Computed values

Ba2GaNbO6 (space group Fm-3m)
functional: r2SCAN+D3(BJ)
average volume per atom: 13.0 A^3/atom

Cd4MgS4Se (space group R3m), +1.6% biaxial strain in the (11-20) plane
functional: PBEsol
average volume per atom: 25.3 A^3/atom

Al4PN3 (space group P-43m)
functional: r2SCAN
average volume per atom: 12.6 A^3/atom

Cs3FCl2 (space group P-3m1, No. 164)
functional: BLYP
average volume per atom: 40.7 A^3/atom

AlNi2 (space group P-62m, No. 189)
functional: MACE-MPA-0 (machine-learned potential)
average volume per atom: 11.7 A^3/atom

BaN2 (space group I4/mmm, No. 139)
functional: PBEsol
average volume per atom: 17.7 A^3/atom
experiment: BaN2 (C2/c): volume 18.37 Å³/atom (295 K, diffraction)

In2Ga4PSb5 (space group P3m1, No. 156), -1.2% biaxial strain in the (11-20) plane
functional: PBEsol
average volume per atom: 28.6 A^3/atom

ordered Sc0.5In0.25Al0.25N (space group C2/m, No. 12)
functional: PBEsol
average volume per atom: 10.9 A^3/atom

VSi (space group Pnma, No. 62)
functional: PBEsol
average volume per atom: 12.8 A^3/atom

Ga3In3NAs5 (space group Pmm2, No. 25)
functional: PET-OMAD-S (machine-learned potential)
average volume per atom: 23.0 A^3/atom

OsMnSi4 (space group P4/mmm, No. 123)
functional: r2SCAN
average volume per atom: 13.7 A^3/atom

CdCu2GeSSe3 (space group Cm, No. 8), at 1 GPa
functional: HSE06
average volume per atom: 22.2 A^3/atom

Sn3CoFe2 (space group Cmmm, No. 65)
functional: SevenNet-0 (machine-learned potential)
average volume per atom: 17.7 A^3/atom

CdO (space group R3m, No. 160), +1% uniaxial strain along [0001]
functional: PBEsol
average volume per atom: 16.1 A^3/atom
experiment: unstrained CdO (Fm-3m): volume 12.95 Å³/atom (diffraction)

ordered SnS0.25Se0.5Te0.25 (space group Pmm2, No. 25)
functional: PBEsol
average volume per atom: 27.0 A^3/atom

AlIn2NP2 (space group I-4m2, No. 119)
functional: HISS
average volume per atom: 19.8 A^3/atom

AlB2N3 (space group P3m1, No. 156), at 1.5 GPa
functional: PET-OMAD-S (machine-learned potential)
average volume per atom: 7.3 A^3/atom

Mg2Y3Sc (space group P4/mmm)
functional: MS-PBEl
average volume per atom: 28.6 A^3/atom

Mg2RaTeS2 (space group Immm, No. 71)
functional: PET-MAD-S 1.6 (machine-learned potential)
average volume per atom: 27.4 A^3/atom

Zn3SiGe2P6 (space group C2)
functional: LDA
average volume per atom: 18.9 A^3/atom

TiS (space group P-62m, No. 189)
functional: PBEsol
average volume per atom: 16.3 A^3/atom
experiment: TiS (R-3m): volume 14.86 Å³/atom (diffraction)

Ga5P2AsBi2 (space group C2, No. 5)
functional: r2SCAN+SOC
average volume per atom: 24.8 A^3/atom

ordered AlP0.25As0.5Sb0.25 (space group I-42m, No. 121), +3% uniaxial strain along [100]
functional: HSE06
average volume per atom: 23.9 A^3/atom

VP (space group Cmcm, No. 63)
functional: PBEsol
average volume per atom: 12.3 A^3/atom
experiment: VP (P63/mmc): volume 13.62 Å³/atom (diffraction)

W5Ta (space group Cmmm, No. 65)
functional: HSE06
average volume per atom: 16.1 A^3/atom

Ca4PCl5 (space group C2/m, No. 12), -2% uniaxial strain along [100]
functional: WC
average volume per atom: 26.7 A^3/atom

AlN
functional: MEAM (force field)
average volume per atom: 10.4 A^3/atom
experiment: volume 10.43 Å³/atom (diffraction)

Al2VTi (space group I4/mmm, No. 139)
functional: HISS
average volume per atom: 14.9 A^3/atom

BeCdSSe (space group R3m)
functional: r2SCAN
average volume per atom: 21.1 A^3/atom

CuNb2C (space group P63/mmc, No. 194)
functional: MS-B86bl
average volume per atom: 13.9 A^3/atom

ordered Mg0.75Zn0.25SiO3 (space group C2, No. 5)
functional: SevenNet-0 (machine-learned potential)
average volume per atom: 14.4 A^3/atom

AuHSe (space group Aem2, No. 39)
functional: HSE06+D3(BJ)
average volume per atom: 19.3 A^3/atom